Calculated properties

1. CuCdHfSnO6 (space group R3, #146): HSE calculated band gap Eg 0.00 eV
2. ZnSnS2 (space group R3m, #160), 2D form, number of layers: 4: LDA calculated band gap Eg 0.80 eV
3. SnSi5 (space group P3m1), (11-20) surface, 6.0 Å film, hydrogen-capped: HSE06@PBE calculated band gap Eg 2.11 eV
4. MoSSe (space group Cm, #8), 2D form, number of layers: 2: vdW-DF calculated band gap Eg 1.09 eV; vs measured: MoSSe (P3m1): band gap = 1.96 eV (film, 1 layer, 13 K, scanning tunnelling spectroscopy)
5. ordered TaAs0.5P0.5 (space group Imm2, #44): LDA calculated band gap Eg 0.00 eV
6. YNbO4 (space group P2/c): PBE0@PBE calculated band gap Eg 6.11 eV; vs measured: YNbO4 (monoclinic fergusonite, C2/c): band gap = 4.55 eV (powder, UV-vis diffuse reflectance)
7. TaNbO5 (space group Pmn21, #31): HSE calculated band gap Eg 3.46 eV
8. CdH2 (space group Fm-3m): PBEsol0 calculated band gap Eg 0.00 eV
9. ordered W0.5Mo0.5S2 (space group Cm, #8), 2D form, number of layers: 2: HSE06@PBE calculated band gap Eg 1.86 eV; vs measured: W0.5Mo0.5S2 (alloy, P63/mmc): band gap = 2.2 eV (1 layer, 300 K, scanning tunnelling spectroscopy)
10. GaAlAs2 (space group Pmn21), (100) surface, 6.0 Å film: HSE06@PBE calculated band gap Eg 0.94 eV
11. ordered Mg0.5Zn0.5O (space group Cm, #8): HSE06@PBE calculated band gap Eg 3.84 eV; vs measured: Mg0.5Zn0.5O (alloy, P63mc): band gap = 4.5 eV (film)
12. BeZnO2 (space group P3m1), (11-20) surface, 5.9 Å film: LDA calculated band gap Eg 2.50 eV
13. rock salt silver monochloride(001) surface, 11.2 Å thick film: HSE06@PBE calculated band gap Eg 2.61 eV; vs measured: bulk AgCl (rock-salt, Fm-3m): band gap = 3.3 eV (indirect)
14. Sn3SSe5 (space group P31m): PBE0@PBE calculated band gap Eg 2.14 eV; vs measured: Sn3SSe5 (alloy, P-3m1): optical gap = 1.41 eV (300 K, piezoreflectance)
15. β-moly disilicide(0001) surface (space group P6222, #180), 4.4 Å thick film: AM05 calculated band gap Eg 0.00 eV
16. PtGe2 (platinum digermanide) (space group Pnnm, #58), (001) slab, 11.7 Å thick film: RPBE calculated band gap Eg 0.00 eV; vs measured: bulk PtGe2 (Pnnm): band gap = 0 eV (metallic, no gap)
17. ordered Si0.5Ge0.5 (space group Cmc21, #36): r²SCAN calculated band gap Eg 0.66 eV; vs measured: Si0.5Ge0.5 (alloy, amorphous): optical gap = 1.45 eV (film, hydrogenated a-Si,Ge:H, about 50 at.% Ge, glow discharge, Tauc plot)
18. TiMoNi4 (space group C2/m, #12): GGA-PBEsol calculated band gap Eg 0.00 eV
19. B2 muriate of potash(110) surface (space group Pm-3m, #221), 7.9 Å thick film: r²SCAN calculated band gap Eg 5.00 eV; vs measured: bulk KCl (rocksalt, Fm-3m): band gap = 8.4 eV
20. InGaAsSb (space group P3m1), (11-20) surface, 10.7 Å film: B3LYP calculated band gap Eg 1.67 eV
21. SrIn2P2(11-20) surface (space group P63/mmc, #194), 6.1 Å thick film: GGA-PBEsol calculated band gap Eg 0.00 eV
22. ordered In0.5Ga1.5O3 (space group R3, #146): HSE06@PBE calculated band gap Eg 3.37 eV; vs measured: In0.5Ga1.5O3 (alloy): band gap = 4.55 eV (PLD film)
23. Pb3S2Se(100) surface (space group C2/m, #12), 6.4 Å thick film: HSE calculated band gap Eg 0.55 eV
24. In3P2As (space group I-4m2), (100) surface, 6.4 Å film: HSE calculated band gap Eg 1.22 eV
25. orthorhombic Ag2SO4 (space group Fddd): HSE06@PBE calculated band gap Eg 2.94 eV; vs measured: optical gap = 3.86 eV (at room temperature, by diffuse reflectance, on a polycrystalline sample)
26. ordered Si2Ge0.5Sn0.5C (space group P3m1, #156): GFN1-xTB (tight binding) calculated band gap Eg 0.00 eV
27. MgCoO2 (space group Pmn21): GGA-PBE (remark: not the ground state) calculated band gap Eg 0.38 eV
28. AlCu(11-20) surface (space group P-6m2, #187), 8.3 Å thick film: LDA calculated band gap Eg 0.00 eV; vs measured: bulk AlCu (C2/m): band gap = 0 eV (metallic, no gap)
29. LN-type zinc metatitanate: GW (G0W0@PBE) calculated band gap Eg 4.65 eV; vs measured: ZnTiO3 (R-3): band gap = 3.1 eV
30. Ca4OF6 (space group P42/nmc, #137): HSE calculated band gap Eg 6.52 eV
31. MoCo, (101) film, about 8 Å thick ({111} on the underlying cubic axes), with Rh for the outermost Co: r2SCAN+SOC calculated band gap Eg 0.00 eV
32. Y2ScAlO6 (space group P-6m2), (11-20) surface, 3.5 Å film: r²SCAN calculated band gap Eg 4.12 eV